Calculated properties

In experiments on unstrained CsSnI3 (Pnma), the volume is 43.59 Å³/atom (300 K, diffraction).
Q: What does WC give for alpha-CsSnI<sub>3</sub> [Pm-3m] (-1.2% strain applied along the [111] axis)?
A: The V/N is 47 Å³/atom.

Task: estimate the DFT-r2SCAN result for Tl<sub>3</sub>BiCl<sub>6</sub> [Fm-3m].
Answer: V/N 36 Å³/atom

As measured, unstrained BaTiO3 (Pm-3m) has a volume of 12.89 Å³/atom (diffraction).
Task: estimate the DFT-r2SCAN result for cubic perovskite BaTiO<sub>3</sub> (-0.5% strain applied along the [110] axis).
Answer: V/N 13 Å³/atom

Task: estimate the DFT-PBEsol result for CeZrNi<sub>4</sub> [F-43m].
Answer: V/N 14 Å³/atom

Q: What does RPBE give for GaAlP<sub>2</sub> [P-4m2] (biaxial ε<sub>∥</sub> = +0.5%, (001) plane)?
A: The V/N is 22 Å³/atom.

As measured, AuCu (P4/mmm) has a volume of 14.39 Å³/atom (diffraction).
Q: What does DFT-PBE give for L10 AuCu?
A: The V/N is 15 Å³/atom.

Task: estimate the optB86b-vdW result for Ag2In [P63/mmc].
Answer: V/N 19 Å³/atom

Experiment gives YAs (Fm-3m) a volume of 24.21 Å³/atom (diffraction).
Q: What does DFT-PBE give for rock-salt YAs [Fm-3m]?
A: The V/N is 25 Å³/atom.

When unstrained PtTe (R-3m) is measured, the volume is 22.65 Å³/atom (diffraction).
Q: What does rev-vdW-DF2 give for PtTe [R-3m] (biaxial ε<sub>∥</sub> = -3.6%, (10-10) plane)?
A: The V/N is 22 Å³/atom.

Task: estimate the DFT-PBEsol result for ScIn<sub>2</sub>GaO<sub>6</sub> [R3].
Answer: V/N 12 Å³/atom

In the lab, unstrained Sc2O3 (Ia-3) shows a volume of 11.80 Å³/atom (diffraction).
Q: What does DFT-PBEsol give for Sc<sub>2</sub>O<sub>3</sub> [R3m] (+2.4% strain applied along the [11-20] axis)?
A: The V/N is 12 Å³/atom.

Task: estimate the DFT-r2SCAN result for Li<sub>3</sub>RuC<sub>4</sub> [Immm].
Answer: V/N 10 Å³/atom

Task: estimate the DFT (LDA) result for ZrSnSe<sub>4</sub> [P2/m] (4 GPa).
Answer: V/N 23 Å³/atom

Task: estimate the DFT (LDA) result for InAlBN<sub>3</sub> [P3m1].
Answer: V/N 10 Å³/atom

Measurements on TaGa3 (I4/mmm) find a volume of 16.05 Å³/atom (diffraction).
Q: What does DFT-PBEsol give for TaGa<sub>3</sub> [I4/mmm]?
A: The V/N is 15 Å³/atom.

Q: What does revPBE give for Sr<sub>2</sub>SnTiO<sub>6</sub> [Pmm2]?
A: The V/N is 14 Å³/atom.

Task: estimate the PET-OMAD-S (machine-learned potential) result for Li<sub>2</sub>BiNbO<sub>6</sub> [R3].
Answer: V/N 11 Å³/atom

Q: What does optB88-vdW give for Cd2Sn2S3Te [P3m1]?
A: The V/N is 31 Å³/atom.

In the lab, PbS (Fm-3m) shows a volume of 25.86 Å³/atom (120 K, diffraction).
Q: What does DFT-PBE give for PbS [P6<sub>3</sub>/mmc]?
A: The V/N is 33 Å³/atom.

Task: estimate the revTPSS result for ZrTi<sub>3</sub>O<sub>8</sub> [Immm].
Answer: V/N 11 Å³/atom

Experimentally, Ir (Fm-3m) has a volume of 14.15 Å³/atom (diffraction).
Q: What does CHGNet 0.3.0 (machine-learned potential) give for body-centered cubic Ir?
A: The V/N is 15 Å³/atom.

Task: estimate the DFT-PBE result for Ge<sub>3</sub>Si<sub>5</sub>C<sub>4</sub> [Pm] (biaxial ε<sub>∥</sub> = -2.4%, (100) plane).
Answer: V/N 13 Å³/atom

Task: estimate the DFT-PBEsol result for Ba<sub>2</sub>Ti<sub>2</sub>Se<sub>3</sub>Te<sub>3</sub> [P-6m2].
Answer: V/N 29 Å³/atom

Task: estimate the PET-MAD-S 1.6 (machine-learned potential) result for CoNiSi<sub>4</sub> [R-3m] (biaxial ε<sub>∥</sub> = -1.6%, (0001) plane).
Answer: V/N 12 Å³/atom

Task: estimate the DFT (LDA) result for TaMoS3Se [P3m1] (-1% uniaxial strain along [1-100]).
Answer: V/N 18 Å³/atom

Q: What does DFT-PBE give for K<sub>2</sub>TlRuF<sub>6</sub> [Fm-3m]?
A: The V/N is 20 Å³/atom.

Task: estimate the PET-OMat-S (machine-learned potential) result for NbMnC [I-4m2].
Answer: V/N 13 Å³/atom

Task: estimate the GFN1-xTB (tight binding) result for AlGa<sub>3</sub>O<sub>6</sub> [Cm] (biaxial ε<sub>∥</sub> = +1%, (010) plane).
Answer: V/N 11 Å³/atom

Task: estimate the DFT-r2SCAN result for TiMoN<sub>2</sub> [Cc] (biaxial ε<sub>∥</sub> = +0.75%, (100) plane).
Answer: V/N 10 Å³/atom

Q: What does rev-vdW-DF2 give for FeMn [Pm-3m]?
A: The V/N is 11 Å³/atom.

In experiments on CaAl2 (Fd-3m), the volume is 21.49 Å³/atom (diffraction).
Q: What does DFT-PBEsol give for C15 CaAl<sub>2</sub> [Fd-3m]?
A: The V/N is 21 Å³/atom.

Task: estimate the LAK result for Ru3Pt [Pm-3m].
Answer: V/N 14 Å³/atom